First-principles data

trigonal MgPd₃Au₂ [P-3m1, No. 164] was studied in EAM (force field) (remark: without LO-TO splitting), where its highest phonon wavenumber at q = 0 (without LO–TO splitting) equals 341 cm^-1.

Within LDA, NaCl-type scandium monosulfide (+3.6% uniaxial strain along [110], other dimensions held) is found to have a minimum optical phonon frequency ω_min at the Γ point (imaginary modes negative) of 301.4 cm^-1.

δ-Al3Ni2 [P-3m1] (-2% uniaxial strain along [11-20]) was studied in r²SCAN+rVV10, where its theoretical E_gap equals 0.0 eV.

monoclinic sodium hydrogen selenide [Cc, No. 9] was studied in PBEsol, where its cell volume per atom equals 24 Å^3/atom.

tetragonal zirconia [P4₂/nmc, No. 137] (+3% shear strain between [100] and [001]) was studied in HSE06, where its theoretical direct band gap equals 5.814 eV. Measurements on ZrO2 (tetragonal, P42/nmc) find a smallest direct gap of 5.87 eV (film, nanostructure, 5 nm layers in Al2O3 nanolaminate, Al2O3 absorption subtracted, optical transmission and reflection).

Within HSE12s, cubic W₆PtAl [Pm-3, No. 200] (on the lattice of Nb6PtAl) is found to have a DOS near EF (about ±0.2 eV) of 0.311 states/eV per atom.

Within HSE06, TiTa5 [C2/m] is found to have a DOS near EF (about ±0.2 eV) of 1.119 states/eV per atom.

Within PBEsol, cubic Ta₃NbNi₄Ga₄ [P-43m, No. 215] is found to have a cell volume per atom of 15 Å^3/atom.

cubic Hg₃Te₂F₂ [I2₁3, No. 199] was studied in r2SCAN, where its average ε∞ equals 7.231, its long-wavelength refractive index n∞ averaged over polarisation directions equals 2.689 and its birefringence Δn (ne − no) equals 0.000.

Within r2SCAN, tetragonal PdBr₄ [I4₁md, No. 109] is found to have a DOS near EF (about ±0.2 eV) of 0.986 states/eV per atom.

Within PBEsol, hexagonal magnesium diboride is found to have a cell volume per atom of 9 Å^3/atom. In the lab, it shows a volume of 9.68 Å³/atom (diffraction).

tetragonal Hf₄MoPd [P4/mmm, No. 123] was studied in r2SCAN, where its DOS near EF (about ±0.2 eV) equals 1.173 states/eV per atom, its orientationally averaged unscreened plasma frequency equals 4.445 eV, its basal-plane Drude plasma energy ħω_p equals 4.865 eV, its free-carrier plasma energy in the c direction equals 3.457 eV, its ρ × λ (directional average) equals 9.438 10⁻¹⁶ Ω m² and its (ρλ)_ab equals 7.772 10⁻¹⁶ Ω m².

cubic titanium nitride [Pm-3m, No. 221] was studied in AM05, where its DOS near EF (about ±0.2 eV) equals 0.810 states/eV per atom.

Within PBEsol, monoclinic yttrium monosilicide [P2₁/m, No. 11] is found to have a Debye characteristic temperature from elastic data of 463.2 K.

Mg4ZnO5 [I4/m] was studied in r2SCAN, where its formation energy from the elements equals -2.7 eV atom⁻¹.

rhombohedral Sr₂PtCu [R3m, No. 160] was studied in SCAN+rVV10, where its formation energy from the elements equals -0.6 eV atom⁻¹.

rhombohedral RbKBaSrCl₆ [R3, No. 146] was studied in LAK (remark: doubtful: it includes the strain energy of another functional's geometry), where its formation energy from the elements equals -2.7 eV atom⁻¹.

Within r²SCAN+rVV10, Cs2MnCl5Br [I4mm] is found to have a magnetization M of 0.3 Bohr magnetons per atom.

tetragonal Al₂SnSe [I-42d, No. 122] (+3% biaxial strain in the (110) plane) was studied in r²SCAN+D3(BJ)-ATM (remark: doubtful), where its average ε∞ equals 11.39 and its long-wavelength refractive index n∞ averaged over polarisation directions equals 3.375.

tetragonal RbCaSb [P4/nmm, No. 129] was studied in PBEsol, where its formation energy from the elements equals -0.8 eV atom⁻¹.

Mn2GaB6 [R-3m] (on the lattice of Al2GaB6) was studied in r2SCAN, where its ⟨dNN⟩ equals 1.961 Å and its ⟨dNN⟩ (Mn site, 12-fold coordination) equals 2.413 Å.

Within PBEsol0, tetragonal germanium disulfide [P4₁2₁2, No. 92] is found to have a theoretical E_gap of 3.5 eV. As measured, GeS2 (phase not stated) has a band gap of 3.4 eV.

Within PBEsol+SOC, Ca2LuS3 [P-3m1] is found to have a DOS near EF (about ±0.2 eV) of 0.206 states/eV per atom.

Within r2SCAN, orthorhombic Hf₃Zr [Pmm2, No. 25] is found to have a DOS near EF (about ±0.2 eV) of 0.716 states/eV per atom, a mean magnitude of the group velocity on the Fermi surface of 3.856 10⁵ m/s, an orientationally averaged unscreened plasma frequency of 4.004 eV and a ρ × λ (directional average) of 15.09 10⁻¹⁶ Ω m².

tetragonal strontium zirconate was studied in PBEsol, where its static dielectric constant κ equals 53. When SrZrO3 (Pnma) is measured, the static permittivity is 30 (ceramic, at 7 GHz).

Within r2SCAN, orthorhombic Hf₃NbC₄ [Cmmm, No. 65] is found to have a calculated density of 11.57 g/cm^3, a ⟨dNN⟩ of 2.284 Å, a lattice constant a of 6.507 Å, a lattice parameter b of 9.182 Å, a lattice parameter c of 3.249 Å and a ⟨dNN⟩ (Nb site, 6-fold coordination) of 2.273 Å.

Within PBEsol, monoclinic Sn₂SiC [Cm, No. 8] (remark: doubtful: it relaxed to a cell whose proportions differ from the given one's by over 8%) is found to have a cell volume per atom of 21 Å^3/atom.

Within r2SCAN, CsNa2RhCl6 [R-3] (at 4 GPa) is found to have a volume strain εV of -19.20 %.

Within r²SCAN+rVV10, triclinic Co₄SbAs₃S₄ [P1, No. 1] (remark: doubtful) is found to have a harmonic average of the effective mass of holes over crystal directions of 0.533 mₑ.

tetragonal Be₃ZnO₄ [I-42m, No. 121] was studied in SevenNet-0 (machine-learned potential), where its cell volume per atom equals 8 Å^3/atom.

2H-aluminum phosphide was studied in r2SCAN, where its GH equals 50.66 GPa, its E_Hill equals 128.2 GPa, its C11 equals 165.6 GPa, its C12 equals 61.77 GPa, its C13 equals 43.98 GPa and its C33 equals 188.3 GPa.

Within PBEsol, Ba2Nb2O7 [C2/m] (at 8 GPa) is found to have a minimum optical phonon frequency ω_min at the Γ point (imaginary modes negative) of -56.03 cm^-1.